According to HSE06 hybrid DFT, the (010) surface of Al2B2As3Sb (Cm) (9.3 Å film) has a computed bandgap energy of 1.10 eV. According to DFT-LDA, the (010) facet of PdNiSi₂ (palladium nickel silicide) (Pmn2₁) (10.7-Å-thick slab) has an average nearest-neighbor distance ⟨dNN⟩ of 2.311 Å, a slab thickness d between the centres of the outermost atoms of 9.457 Å and a min. internuclear distance of 2.232 Å. Experiment gives Mo0.5W0.5Se2 (monolayer, P63/mmc) an optical gap of 1.57 eV (monolayer, 300 K, photoluminescence). According to vdW-DF, MoWSe₄ (molybdenum tungsten selenide) (P3̄m1) has a computed largest energy gap near the Fermi level of 0.869 eV and a computed electronic gap between occupied and empty levels of 0.869 eV. At the r2SCAN+rVV10 level, vanadium replacing Mo in NbMoS₂Se₂ (P6̄m2) (1-in-4 replacement) shows a cell parameter a of 3.330 Å, a c-axis length of 12.57 Å, a mean distance between the dopant and its 6 nearest neighbours of 2.486 Å and a lattice volume change on a per-atom basis of 0.003 %. At the DFT (PBE) level, the (100) facet of LaRhSi₃ (lanthanum rhodium silicide) (I4mm) (4.2-Å-thick slab) shows a density of states within about 0.2 eV of the Fermi energy of 0.649 states/eV per atom. At the DFT (PBEsol) level, a (110) film of TaC (about 9 Å thick, with Nb for the outermost Ta) shows a work function φ of 3.91 eV. At the SevenNet-0 (machine-learned potential) level, intermetallic Al₄Ni₃Ag (R3̄m) shows a formation energy from the elements of -0.29 eV atom⁻¹. At the PBE+D3(BJ) level, the (112̄0) facet of Al₄AsSb₃ (R3m) (4.3-Å-thick slab) shows an ionization energy of 5.28 eV.